Calculated properties

When CuPt-ordered InGaP2 (R3m) is calculated with r2SCAN+rVV10, the density-of-states mass of the electrons is 0.12 mₑ, the electron mass in the lightest direction is 0.11 mₑ, the electron mass in the heaviest direction is 0.20 mₑ, the electrons' distance to the next band at their edge is 1.00 eV, the density-of-states mass of the holes is 1.01 mₑ and the hole mass in the lightest direction is 0.30 mₑ. In the lab, InGaP2 (partially ordered, R3m) shows an electron mass of 0.08 m_e (film, from linear shift of interface free-electron to acceptor line in GaAs/InGaP2 heterostructure, magneto-photoluminescence). We ran r2SCAN+D4 on bismuth triiodide (BiI3) (Cmcm, No. 63) and found that its density-of-states mass of the electrons is 2.55 mₑ, its electrons' least distance to the next band, among the states near their edge is 0.00 eV, its electron mass in the lightest direction is 0.61 mₑ, its electron mass in the heaviest direction is 2.75 mₑ, its electrons' distance to the next band at their edge is 0.05 eV and its density-of-states mass of the holes is 2.76 mₑ. When Ca2MnZnSb2F2 (R3m) is calculated with r2SCAN, the density-of-states mass of the electrons is 1.07 mₑ, the electron mass in the lightest direction is 0.95 mₑ, the electron mass in the heaviest direction is 2.23 mₑ, the electrons' distance to the next band at their edge is 0.18 eV, the density-of-states mass of the holes is 1.44 mₑ and the hole mass in the lightest direction is 0.37 mₑ. When α-tin selenide (Pnma, No. 62) is calculated with r2SCAN+rVV10, the density-of-states mass of the electrons is 0.43 mₑ, the electron mass in the lightest direction is 0.17 mₑ, the electron mass in the heaviest direction is 0.50 mₑ, the electrons' distance to the next band at their edge is 0.83 eV, the density-of-states mass of the holes is 1.05 mₑ and the hole mass in the lightest direction is 0.24 mₑ. Experiment gives it a hole mass of 0.35 m_e (photoemission).